## α-Sr2CrO4 [I4/mmm]
PET-OMat-S (machine-learned potential) results
volume: 13 Å³/atom
experiment: Sr2CrO4 (Pna21): volume = 14.80 Å³/atom (diffraction)

## Nb2CSi [R-3m]
PBEsol results
volume: 14 Å³/atom

## WMo3S8 [Imm2], under biaxial strain of -2.25% in the (010) plane
PET-OMat-S+D3(BJ) (machine-learned potential) results
volume: 17 Å³/atom

## t-ZrO2
LDA results
volume: 11 Å³/atom
experiment: volume = 11.16 Å³/atom (diffraction)